We ran WC on HfSiO4 (P-421m) and found that its calculated smallest direct gap is 3.068 eV.

We ran DFT (PBEsol) on ordered Mg₀.₅Zn₀.₅WO₄ (P2, No. 3) (+2% (001) biaxial strain) and found that its hole mass (harmonic mean over directions) is 2.401 m_e.

We ran DFT (PBEsol) on the scandium bismuth iron oxide ScBi₂FeO₆ (R3, No. 146) (-2.4% (0001) biaxial strain) and found that its lattice constant a is 5.508 Å, its lattice constant c is 14.40 Å, its density is 8.091 g/cm³, its mean distance to the nearest neighbour is 2.047 Å, its shortest distance from Sc to its first shell of neighbours is 2.017 Å and its longest distance from Sc to its first shell of neighbours is 2.164 Å.

We ran DFT (PBE) on the hafnium niobium selenide HfNbSe₄ (C2/m, No. 12) (remark: doubtful: it includes the strain energy of another functional's geometry) and found that its formation energy is -1.1 eV per atom.

We ran revPBE on YScInN3 (P3m1) (-3% biaxial strain in the (0001) plane) and found that its calculated band gap is 1.0 eV.

When a 2D sheet of CaH₂O₂ (in-plane εxx = εyy = -1.5%) is calculated with r2SCAN meta-GGA (remark: without LO-TO splitting), the highest zone-center phonon is 3888 cm⁻¹.

We ran PET-OMat-S (machine-learned potential) on the Pt-Ni compound PtNi₂ (I4/mmm, No. 139) (+0.8% [110] uniaxial strain) and found that its volume is 13 Å³ per atom.

We ran LDA (VWN) on fcc Ni (remark: doubtful: the average over energy may be far from the value at the Fermi level itself, and can even change the other way) and found that its density of states within about 0.4 eV of the Fermi level is 2.171 states/eV per atom.

We ran B3LYP on CsCl-type IRb (1 GPa) and found that its calculated smallest direct gap is 5.158 eV. Experimentally, IRb (rock salt, Fm-3m) at ambient pressure has a band gap of 6.3 eV (mostly low-temperature values).

We ran DFT (PBEsol) on BaSrMo2O6 (Fm-3m) and found that its density of states within about 0.2 eV of the Fermi level is 0.348 states/eV per atom.

When Al₂As₅B₃ (R3m, No. 160) is calculated with MACE-MPA-0 (machine-learned potential) (remark: without LO-TO splitting), the highest zone-center phonon is 472 cm⁻¹.

When the strontium titanium lead oxide Sr₂TiPbO₆ (Fm3̄m, No. 225) is calculated with revTPSS, the calculated smallest direct gap is 2.201 eV.

When O₂S₂Sn₃Ti₃ (C2, No. 5) (keeping the Ti₃Ge₃S₂O₂ lattice) is calculated with DFT (PBE), the calculated band gap is 0.0 eV.

We ran MS2 on a 2D sheet of cerium telluride CeTe₃ (remark: doubtful) and found that its density of states within about 0.2 eV of the Fermi level is 1.312 states/eV per atom and its spin polarisation near the Fermi level is 81.69 %.

When MoSSe (P6̄m2, No. 187) is calculated with TPSS, the calculated band gap is 0.7 eV. In experiments on MoSSe (Janus 1H monolayer, P3m1), the optical gap is 1.75 eV (monolayer, 77 K, photoluminescence).

We ran PET-OMat-S (machine-learned potential) on Ge₂SiTa (P4̄m2, No. 115) (remark: doubtful: it relaxed to a cell whose proportions differ from the given one's by over 8%) and found that its volume is 23 Å³ per atom.

We ran PBEsol+D3(BJ) on As₃Ga₅InP₃ (Cm, No. 8) (-2.25% (001) biaxial strain) and found that its calculated band gap is 0.7 eV.

We ran DFT (PBEsol) on ordered InP₀.₂₅As₀.₅Sb₀.₂₅ (Pm, No. 6) (+1.5% (001) biaxial strain) and found that its energy relative to the unstrained cell is 4.181 meV/atom and its mean in-plane stress, positive in tension is 1.539 GPa.

When the tungsten tin sulfide WSnS₄ (Imma, No. 74) is calculated with MACE-MPA-0 (machine-learned potential), the bulk modulus is 36 GPa.

We ran DFT-LDA on ordered ScGa₀.₅Al₀.₅O₃ (P6̄m2, No. 187) (4 GPa) and found that its lattice constant a is 3.208 Å, its lattice constant c is 11.42 Å, its density is 4.612 g/cm³, its mean distance to the nearest neighbour is 1.909 Å, its shortest distance from O to its first shell of neighbours is 1.829 Å and its longest distance from O to its first shell of neighbours is 2.095 Å.

We ran DFT (PBE) on BiGeS₄Sb (I4̄m2, No. 119) and found that its volume is 25 Å³ per atom.

We ran DFT (PBE) on hexagonal Laves phase Co₃GeMn₂ (P6₃/mmc, No. 194) and found that its magnetic moment is 1.9 μB per atom.

When a 2D sheet of PtS₂Se₂Zr (εyy = +3%, other strain components zero, y in-plane and ⊥ shortest lattice vector) is calculated with PET-OMat-S+D3(BJ) (machine-learned potential), the energy relative to the unstrained cell is 4.917 meV/atom and the uniaxial stress, positive in tension is 1.467 N/m.

We ran DFT (PBEsol) on ordered In₀.₅Al₁.₅O₃ (Pm, No. 6) (remark: doubtful: it includes the strain energy of another functional's geometry) and found that its formation energy is -2.5 eV per atom.